Simulation summary

* Rh2CoIn (space group Fm-3m): DFT-r2SCAN energy of formation -0.2 eV/atom
* Tl2S (space group P6_3/mmc, hexagonal): HSE06+D3 energy of formation -0.3 eV/atom; vs lab value: Tl2S (anti-CdI2 type): formation enthalpy -97 kJ/mol
* Li2CoRhO4 (space group Pm), no spin: r²SCAN+U energy of formation -1.6 eV/atom
* ordered SnSe0.5S0.5 (space group Pmc2_1, orthorhombic): DFT-HSE06 energy of formation -0.4 eV/atom
* Mg5Sb2Te2 (space group R-3m, rhombohedral): optB86b-vdW energy of formation -0.6 eV/atom
* K3Pd2AuH7 (space group P4/mmm, tetragonal): r²SCAN+rVV10 energy of formation -0.2 eV/atom
* BaAgCoF6 (space group I-4): r²SCAN+U energy of formation -2.6 eV/atom
* CaMgP2 (space group R-3m): DFT-r2SCAN energy of formation -0.6 eV/atom
* Tm2GaGe2 (space group P4/mbm): DFT-r2SCAN energy of formation -0.8 eV/atom
* Mn2AuZn (space group Fm-3m): DFT-r2SCAN energy of formation -0.2 eV/atom
* SnS (space group P2_13, cubic): DFT-r2SCAN energy of formation -0.5 eV/atom; vs lab value: SnS (Pnma): formation enthalpy -100 kJ/mol (298 K)
* NbOBrCl (space group C2, monoclinic): vdW-DF-cx energy of formation -1.8 eV/atom
* InTa2S4 (space group Pmm2, orthorhombic): r²SCAN+rVV10 energy of formation -1.1 eV/atom
* SbBO4 (space group I-4, tetragonal): DFT-r2SCAN energy of formation -1.7 eV/atom
* Na3PSe2S2 (space group Fmm2, orthorhombic): r²SCAN+rVV10 energy of formation -1.0 eV/atom
* Ga(NH2)F2 (space group C2/m, monoclinic): r²SCAN+rVV10 energy of formation -1.6 eV/atom
* CsTi2NTe2 (space group P4/mmm): r²SCAN+rVV10 energy of formation -1.3 eV/atom
* CsSb3Te2 (space group P-3m1, trigonal): r²SCAN+rVV10 energy of formation -0.3 eV/atom
* Li4H3(OH) (space group R3m, rhombohedral): r²SCAN+rVV10 energy of formation -0.8 eV/atom
* HgGaBSe4 (space group Pc, monoclinic): r²SCAN+rVV10 energy of formation -0.4 eV/atom
* La2C2I (space group C2/c, monoclinic): DFT-r2SCAN energy of formation -0.9 eV/atom
* Sr2CoTaO6 (space group Fm-3m, cubic): r²SCAN+U energy of formation -2.9 eV/atom
* B2 NiGa (space group Pm-3m): DFT-r2SCAN energy of formation -0.4 eV/atom; vs lab value: formation enthalpy -89.7 kJ/mol, or -0.465 eV per atom (give or take 0.02, by high-temperature direct synthesis calorimetry)
* CsNaRhH5 (space group Ama2): DFT-r2SCAN energy of formation -0.3 eV/atom